Calculated properties

At the r2SCAN, on the structure from r2SCAN, of the electrons alone, at long wavelengths level, Zn2SeS (P63mc) shows a refractive index in r2SCAN of 2.424 and a birefringence in r2SCAN of 0.007. According to r2SCAN, U2WC3 (R-3m) has a density of 14.76 g/cm³, a cohesive energy of 7.22 eV/atom and a states at Fermi level of 0.641 per eV per atom. According to r2SCAN, Gd3AuO6 (P-1) has a volume of 14 Å³ per atom. Experimentally, it has a volume of 14.15 Å³/atom (diffraction). According to r2SCAN, Fe2BeAl (Fm-3m) (no spin) has a calculated band gap of 0.0 eV. At the r2SCAN level, KGeON (Pca21) shows a density of 3.88 g/cm³, an energy above competing phases of -66 meV/atom and a cohesive energy of 4.26 eV/atom. At the r2SCAN level, La2MgAl (Fm-3m) shows a net magnetic moment of 0.0 μB per atom. At the r2SCAN+rVV10 level, GaAlTe3 (Pcca) shows a formation energy of -0.4 eV per atom. At the PBE force theorem level, KMn4Sb3 (P4/mmm) (transition: Néel) shows a Curie-Weiss temperature by the force theorem of -1955 K and a magnon bandwidth by the force theorem of 95 meV. According to HSE06, NaH2F3 (P-1) has a calculated least direct gap of 9.62 eV. At the r2SCAN level, OsAl2 (I4/mmm) shows a bulk modulus of 206 GPa. At the r2SCAN+rVV10 level, RbFe2Te3 (Cmcm) shows a calculated least direct gap of 0.84 eV. At the HSE06 level, CsH (I41/amd) shows a calculated band gap of 3.0 eV. Experiment gives CsH (Fm-3m) a band gap of 4.4 eV (at zero pressure). According to HSE06, Li6NBr3 (I4/m) has a calculated least direct gap of 3.58 eV. At the r2SCAN level, MnP-type FeS shows a volume of 15 Å³ per atom. In experiments on FeS (P-62c), the volume is 15.08 Å³/atom (294 K, diffraction). At the r2SCAN level, KCu2O4 (Fmmm) shows a calculated band gap of 0.0 eV. At the PBE level, Rb2Mn7S8 (C222) shows a largest atomic moment of 3.80 μB and a magnetisation of 0.45 T. At the PBE level, Sr3Re2O9 (R-3m) shows a net magnetic moment of 0.0 μB per atom. At the r2SCAN level, KEuSi2O6 (P4/mmm) shows a net magnetic moment of 0.0 μB per atom. According to r2SCAN, LiAlSiO4 (I-4) has a volume of 11 Å³ per atom. Experimentally, LiAlSiO4 (Pna21) has a volume of 11.54 Å³/atom (diffraction). At the r2SCAN+rVV10 level, Mg3GeS4 (Cmmm) shows a density of 3.13 g/cm³, an energy above competing phases of 86 meV/atom and a cohesive energy of 4.01 eV/atom. According to HSE06, BeB2C2 (Pmmn) has a calculated band gap of 1.1 eV. At the PBE level, GaAl(BO3)2 (R-3) shows a formation energy of -2.4 eV per atom. According to r2SCAN+rVV10, Ba3Sb2B2Se8 (C2/m) has a formation energy of -1.1 eV per atom. According to a Pourbaix diagram (r2SCAN, with tabulated energies of ions and oxides), CaMnO3 (Pnma) (pH: 7) has a driving force to decompose in water at pH 7 and 1.23 V of 0.16 eV per atom, a share of its atoms other than O and H that dissolve or leave as gas at pH 7 and 1.23 V of 50 % and a volume of the solids with oxygen that it turns into at pH 7 and 1.23 V, over its own of 0.5. According to r2SCAN+rVV10, PbNiO3 (Pnma) has a formation energy of -1.1 eV per atom. According to HSE06, La2BrCl2 (C2/m) has a calculated band gap of 0.8 eV. According to r2SCAN+U, CrO(AsO4) (P4/n) has a volume of 12 Å³ per atom. At the r2SCAN level, tetragonal GeS2 (I-42d) shows an electronic permittivity by r2SCAN of 5.52. At the PBE level, KI3 (P-1) shows a calculated least direct gap of 1.36 eV. According to r2SCAN, BSe (R-3m) has a shear modulus of 31 GPa and a Young's modulus of 72 GPa. According to r2SCAN+U, SrCaFeNbO6 (F-43m) has a largest atomic moment of 4.00 μB, a magnetisation of 0.00 T and a lead of parallel spins over the best other order of -29 meV per magnetic atom. According to r2SCAN+rVV10, YAsOCl (P-3m1) has a density of 4.20 g/cm³, an energy above competing phases of 24 meV/atom and a cohesive energy of 5.50 eV/atom.